DFT results

Task: estimate the r2SCAN+rVV10 result for a two-dimensional structure of Bi₃SbTe₆ (space group Pm) (1-layer slab).
Answer: CBM depth below vacuum 4.32 eV

Task: estimate the LAK result for the (001) surface of monoclinic ZrO2 (space group P21/c) (10.4 Å film).
Answer: CBM depth below vacuum 3.46 eV
Experimentally, ZrO2 (phase not stated) has an electron affinity of 2.07 eV.

Q: What does PBEsol+D3 give for a two-dimensional structure of ordered BiSbSe₁.₅Te₁.₅ (space group C2/m) (2L)?
A: The CBM depth below vacuum is 4.68 eV.

Task: estimate the DFT-LDA result for a (10-10)-cut slab of GaAs (thickness ~10 Å, P replacing the outermost As atoms).
Answer: CBM depth below vacuum 4.25 eV

Q: What does WC give for the (001) surface of ZnSnO3 (space group C2/m) (22.9 Å film)?
A: The CBM depth below vacuum is 6.08 eV.

Q: What does r²SCAN give for CsAg₃S₂(100) (space group C2/m) (14.6-Å-thick slab)?
A: The CBM depth below vacuum is 3.24 eV.

Q: What does PBE+D3(BJ) give for a two-dimensional structure of 2H-SnS₂ (3L)?
A: The CBM depth below vacuum is 5.19 eV.
Measurements on SnS2 (P-3m1) find an electron affinity of 4.16 eV (single crystal, 300 K, slight surface contamination, possible band bending, XPS and IPES).

Q: What does r2SCAN+D3(BJ) give for a two-dimensional structure of orthorhombic Sb₂Se₃ (1-layer slab)?
A: The CBM depth below vacuum is 4.27 eV.
When Sb2Se3 (Pnma) is measured, the electron affinity is 4.15 eV.

Q: What does HSE06@PBE give for the (001) facet of low cristobalite (SiO₂) (8.8-Å-thick slab)?
A: The CBM depth below vacuum is 3.92 eV.
In experiments on SiO2 (amorphous), the electron affinity is 0.9 eV (298 K).

Q: What does r2SCAN+D3(BJ)-ATM give for perovskite LaScO₃(001) (5.6-Å-thick slab)?
A: The CBM depth below vacuum is 1.84 eV.

Q: What does r²SCAN give for ZnGeN₂(010) (space group P2₁/c) (15.9-Å-thick slab)?
A: The CBM depth below vacuum is 4.23 eV.

Task: estimate the GGA-PBE result for fluorite CeO₂(111) (6.3-Å-thick slab).
Answer: CBM depth below vacuum 4.47 eV
Measurements on CeO2 (Fm-3m) find an electron affinity of 4 eV (from conduction band minimum versus vacuum).

Q: What does r2SCAN+rVV10 give for a two-dimensional structure of WSeTe (space group P6₃mc) (1-layer slab) (remark: doubtful)?
A: The CBM depth below vacuum is 3.17 eV.

Q: What does r²SCAN give for the (010) surface of Ta2O5 (space group Cmmm) (13.1 Å film)?
A: The CBM depth below vacuum is 4.59 eV.
Experiment gives Ta2O5 (phase not stated) an electron affinity of 3.3 eV.

Q: What does HSE06@PBE give for ordered In₀.₅Al₀.₅P₀.₅As₀.₅(010) (space group Cc) (4.1-Å-thick slab)?
A: The CBM depth below vacuum is 3.39 eV.

Task: estimate the HSE result for a (100)-cut slab of Cu₃In₂AlO₆ (thickness ≈ 14 Å, indices referred to the ordered cell).
Answer: CBM depth below vacuum 5.26 eV

Q: What does GGA-PBEsol give for corundum-type In₂O₃(0001) (space group R-3c) (7.3-Å-thick slab)?
A: The CBM depth below vacuum is 5.11 eV.
When In2O3 (Ia-3) is measured, the electron affinity is 4.5 eV.

Task: estimate the GGA-PBE result for β-Sn₃N₄(0001) (space group P6₃/m) (3.5-Å-thick slab).
Answer: CBM depth below vacuum 4.92 eV

Task: estimate the GGA-PBE result for ordered Zr₀.₅Ti₀.₅S₂(010) (space group P2₁/m) (7.3-Å-thick slab).
Answer: CBM depth below vacuum 5.11 eV

Task: estimate the HSE06@PBE result for a two-dimensional structure of Al₃In₂GaTe₂Se₄ (remark: doubtful).
Answer: CBM depth below vacuum 3.61 eV

Q: What does PBE0@PBE give for a two-dimensional structure of SnBiSbS₄ (space group R3m) (1-layer slab) (remark: doubtful)?
A: The CBM depth below vacuum is 4.81 eV.

Task: estimate the revPBE result for a two-dimensional structure of InSb₃SeS₂Te₃ (remark: doubtful).
Answer: CBM depth below vacuum 4.73 eV

Q: What does GGA-PBEsol give for A-type La₂O₃(0001) (18.1-Å-thick slab)?
A: The CBM depth below vacuum is 1.61 eV.
Measurements on La2O3 (P-3m1) find an electron affinity of 1.9 eV.

Task: estimate the GGA-PBE result for KAgSiO₃(001) (space group C2/c) (5.0-Å-thick slab).
Answer: CBM depth below vacuum 1.53 eV

Task: estimate the GGA-PBE result for the (110) surface of zinc-blende BP (space group F-43m) (14.4 Å film).
Answer: CBM depth below vacuum 5.15 eV

Task: estimate the GGA-PBEsol result for ordered Mg₀.₂₅Cd₀.₇₅S₀.₅Se₀.₅(010) (space group Cm) (8.4-Å-thick slab).
Answer: CBM depth below vacuum 4.19 eV

Task: estimate the HSEsol result for zinc blende BN(110) (11.5-Å-thick slab).
Answer: CBM depth below vacuum 3.74 eV
In experiments on BN (cubic, F-43m), the electron affinity is -0.3 eV.

Q: What does PBEsol+D3 give for RbCl(110) (space group Pm-3m) (16.5-Å-thick slab)?
A: The CBM depth below vacuum is 0.40 eV.
As measured, RbCl (Fm-3m) has an electron affinity of 0.5 eV (film, photoelectric yield with synchrotron radiation).

Task: estimate the r2SCAN+D3(BJ) result for Bi₂O₂S(101) (space group I4/mmm) (10.9-Å-thick slab).
Answer: CBM depth below vacuum 2.84 eV

Task: estimate the PBE0@PBE result for the (010) surface of Al2Se3 (space group Cc) (6.7 Å film).
Answer: CBM depth below vacuum 3.11 eV

Q: What does PW91 give for the (10-10) surface of wurtzite MgTe (space group P63mc) (4.0 Å film)?
A: The CBM depth below vacuum is 3.02 eV.

Q: What does revPBE give for the (010) surface of Ge2STe (space group Cm) (10.1 Å film)?
A: The CBM depth below vacuum is 3.84 eV.